Calculated properties

ordered Cd₀.₇₅Hg₀.₂₅S (space group No. 8) by PBEsol → volume 25.0 Å³/atom
cubic diamond (carbon), at 10 GPa by LDA → volume 5.4 Å³/atom [measured: C (Fd-3m) at ambient pressure: volume = 5.67 Å³/atom (293 K, diffraction)]
ordered Sr₀.₇₅Ca₀.₂₅F₂ (space group No. 221) by PBEsol → volume 15.3 Å³/atom
CaBe₂P₂ (space group No. 164) by PET-OMAD-S (machine-learned potential) → volume 15.6 Å³/atom
wurtzite beryllia, at 20 GPa by SCAN → volume 6.3 Å³/atom [measured: BeO (P63mc) at ambient pressure: volume = 6.90 Å³/atom (diffraction)]
LiMgPdSn (space group No. 216) by r2SCAN → volume 16.9 Å³/atom [measured: volume = 16.54 Å³/atom (diffraction)]
c-boron phosphide, at 3 GPa by PBEsol → volume 11.4 Å³/atom [measured: BP (F-43m) at ambient pressure: volume = 11.68 Å³/atom (diffraction)]
AgNi₂Sn (space group No. 225) by r2SCAN → volume 14.4 Å³/atom
Al₂N (space group No. 141) by PBEsol → volume 11.4 Å³/atom
LiPN₂ (space group No. 122) by AM05 → volume 9.3 Å³/atom [measured: volume = 9.31 Å³/atom (diffraction)]
AlSb (space group F-43m), -3% biaxial strain in the (110) plane by PBE → volume 29.1 Å³/atom [measured: unstrained AlSb (F-43m): volume = 28.86 Å³/atom (diffraction)]
ordered Si₀.₅Ge₀.₅ (space group No. 164) by r2SCAN → volume 21.3 Å³/atom